Calculations on HfNb₂TiSi₈ [Amm2] with SevenNet-l3i5 (machine-learned potential) yield an E_form of -0.53 eV/atom.
Calculations on a free-standing 2D crystal of platinum diselenide (PtSe₂) (bilayer, one layer rotated by 180°, Se over deeper-lying Se) with PBE+D3(BJ) yield a bilayer binding energy of 0.514 J m-2.
With PBEsol+D3(BJ), we obtain for InGa₂AlAs₄ [Pm] a conduction-band effective mass of 0.03 m_0.
Calculations on CaLa [P4/mmm] (superlattice, 1/1 stacking) with RPBE yield a V/N of 41.0 Å³ per atom.
Experimentally, InSn (phase not stated) has a band gap of 0 eV (a metal, no gap). Calculations on InSn [P4/nmm] (superlattice, 2/2 stacking) with DFT (PBEsol) yield a calculated energy band gap of 0.00 eV.
Measurements on GaP (F-43m) find a volume of 20.24 Å³/atom (diffraction). Calculations on gallium phosphide (GaP) [R3̄m] with PET-OMAD-S (machine-learned potential) yield a V/N of 20.1 Å³ per atom.
With DFT (PBE), we obtain for Fe₂Co₂PdPtNi₂ [Pmmm] (superlattice, 1/1 stacking) a net magnetization of 1.41 μB/atom.
Calculations on SnGe₃S₂Se₂ [Pm] with r2SCAN+rVV10 yield a conduction-band effective mass of 0.23 m_0.
Calculations on Sc2AlGaN4 [P2/m] (2 + 2 superlattice) with SevenNet-0 (machine-learned potential) yield a G_VRH of 122.6 GPa and an isotropic Young's modulus in the Voigt–Reuss–Hill (VRH) scheme of 312.2 GPa.
Calculations on Ta₃Nb₃As₂P₄ [Imm2] (superlattice, 1/1 stacking) with r2SCAN meta-GGA yield a calculated energy band gap of 0.00 eV.
With DFT-LDA, we obtain for a free-standing 2D crystal of titanium diselenide (TiSe₂) (bilayer, 0° twist, Se atop Ti) a density of electronic states g(E) within roughly 0.2 eV on either side of the Fermi level of 0.305 states/eV per atom.
Calculations on WCrN₂ [Pmma] with DFT (PBEsol) (remark: doubtful) yield a density of electronic states g(E) within roughly 0.4 eV on either side of the Fermi level of 0.619 states/eV per atom.